gamma-MoC (P-6m2) by r2SCAN meta-GGA => lattice constant a 2.911 Å, lattice constant c 2.817 Å; vs measured: a = 2.901, c = 2.786 Å (hexagonal, diffraction database reference)
w-GaN:Y with Y at 33.3% of cation sites, σ = 0, single SQS configuration, Ga32Y16N48 by DFT-LDA (remark: not checked against measurements) => lattice constant a 3.367 Å, lattice constant c 5.245 Å
rock-salt ZnO, stress-free, space group Fm-3m, pseudocubic axes a ≤ b ≤ c by GGA-PBEsol (remark: the relaxation didn't fully converge) => lattice constant a 4.267 Å, lattice constant b 4.267 Å, lattice constant c 4.267 Å, volume per formula unit 19.42 Å³
La/Al co-doped CaTiO3 perovskite (3 La replacing Ca and 3 Al replacing Ti per 8 f.u.), space group P1, single quasi-random configuration, relaxed stress-free cell, referred to pseudocubic axes a ≤ b ≤ c by DFT-LDA (remark: not checked against measurements) => lattice constant a 3.761 Å, lattice constant b 3.770 Å, lattice constant c 3.777 Å, volume per formula unit 53.54 Å³
Sr3Tl5 (Cmcm), short axis b, intermediate axis a, long axis c by r2SCAN meta-GGA => lattice constant a 10.673 Å, lattice constant b 8.683 Å, lattice constant c 11.168 Å
planar-constrained hexagonal h-AlN with 41.7% of the cations replaced by Sc, epitaxially strained to the (0001) plane of the wurtzite phase at +3% biaxial strain, single Al28Sc20N48 SQS by DFT-LDA (remark: not checked against measurements) => lattice constant a 3.401 Å, lattice constant c 4.291 Å
SrPtSi (P2_13) by r2SCAN meta-GGA => lattice constant a 6.510 Å; vs measured: a = 6.499 Å (single crystal, 293 K, single-crystal X-ray diffraction)
rutile TiO2 with 1 Y for Ti and 1 F for O in 8 formula units, lowest arrangement found, stress-free, space group Cm, the ideal rutile cell's axes a ≤ b by DFT-LDA (remark: not checked against measurements) => lattice constant a 4.635 Å, lattice constant b 4.635 Å, lattice constant c 2.997 Å, volume per formula unit 32.17 Å³, largest deviation of a cell angle from 90° 2.5 degrees
180° DW on (100) in tetragonal Pb0.500Sr0.500TiO3, single random configuration of 180 sites by r2SCAN+rVV10 => lattice constant a (of a single domain) 3.900 Å, lattice constant c (of a single domain) 3.982 Å
layered hexagonal polymorph of GaN (kept unbuckled) with magnesium on 12.5% of the metal sites and 4.17% of the nitrogen sites vacant for charge balance, σ = 0, single SQS configuration, Ga42Mg6N46 by r2SCAN meta-GGA (remark: not checked against measurements) => lattice constant a 3.356 Å, lattice constant c 4.615 Å
niobium tetratelluride (P4/mcc) by r2SCAN meta-GGA (remark: without dispersion, so weakly bound layers or chains may lie too far apart) => lattice constant a 6.606 Å, lattice constant c 6.945 Å; vs measured: a = 6.499, c = 6.837 Å (diffraction)
Ni5Al3 (Cmmm), in the setting with a < b by RPBE => lattice constant a 6.713 Å, lattice constant b 7.5512 Å, lattice constant c 3.7983 Å